compound	symmetry	case	functional	remark	result	experiment
Ti₅Ir₃(111) slab	P4/mmm	-	r2SCAN	-	surface energy 2.20 J/m2	-
cubic trivanadium silicide(321) slab	-	-	PBEsol	-	surface energy 2.88 J/m2	-
Y₆OsO₁₂	R3̄	-	r2SCAN	the magnetic order is undecided	net magnetic moment 0.11 μB/atom	-
Bi₈Te₃	R3̄m	temperature: 300	Boltzmann equation in PET-OMAD, on a structure that the potential relaxed and DFT didn't	without scattering by electrons; metallic, and in good metals electrons carry most of the heat; the lattice part leaves out scattering by electrons, so may be too high	mean lattice thermal conductivity at 300 K by the Boltzmann equation in a learned potential 1.36 W/(m K); lattice thermal conductivity in its best direction at 300 K by the Boltzmann equation in a learned potential 1.40 W/(m K); lattice thermal conductivity in its worst direction at 300 K by the Boltzmann equation in a learned potential 1.27 W/(m K); ratio of the best direction's lattice thermal conductivity to the worst's at 300 K by the Boltzmann equation in a learned potential 1.10; mean lattice thermal conductivity with one isotope of each element at 300 K by the Boltzmann equation in a learned potential 1.36 W/(m K); lattice thermal conductivity along a at 300 K by the Boltzmann equation in a learned potential 1.40 W/(m K)	-
BiO2	C2/c	-	an independent-particle absorption spectrum (r2SCAN, shifted to HSE06's gap)	-	calculated height of the onset of absorption above the band gap 0.16 eV; birefringence at 589 nm 0.244; refractive index at 589 nm 2.56	-
Na₂Ga₇Ge	P4̄m2	-	r2SCAN, with independent particles	-	film's extinction coefficient k at 193 nm 2.18; film's refractive index n at 193 nm 0.42	-
Hg₃In₄S	R3̄m	-	r2SCAN+rVV10	-	formation energy -0.19 eV/atom	-
MgMnGe2O6	R3	-	r2SCAN+U	-	formation energy -2.21 eV/atom	-
HgP₂	P6₃/mmc	-	HSE06 with spin-orbit coupling	-	excess of the least direct gap over the band gap by HSE06 with spin-orbit coupling 0.20 eV; narrowing of HSE06's band gap by spin-orbit coupling 0.13 eV	-
YTiNbO₆	P2₁/c	-	r2SCAN	-	lattice thermal conductivity in r2SCAN at 300 K in the best direction 6.00 W/(m K)	-
Th₄CN₃	I4/mmm	-	r2SCAN	-	formation energy -1.42 eV/atom	-
CuAu-type AIS	-	-	r2SCAN+rVV10	-	volume 24.2 Å³/atom	AgInS2 (R-3m): volume 19.76 Å³/atom (diffraction)